Computed values

wolframite-type MgMoO4 (space group P2/c)
functional: r2SCAN+D3(BJ)
calculated largest energy gap near the Fermi level: 2.911 eV
calculated HOMO-LUMO gap: 2.911 eV
observed: MgMoO4 (C2/m): optical gap 4.97 eV (the energy at which the edge's Urbach tails converge, from 100 to 500 K, by optical absorption, on a single crystal)

ordered ZnSe₀.₂₅Te₀.₇₅ (space group P3m1)
functional: hybrid DFT (HSE06)
calculated largest energy gap near the Fermi level: 1.606 eV
calculated HOMO-LUMO gap: 1.606 eV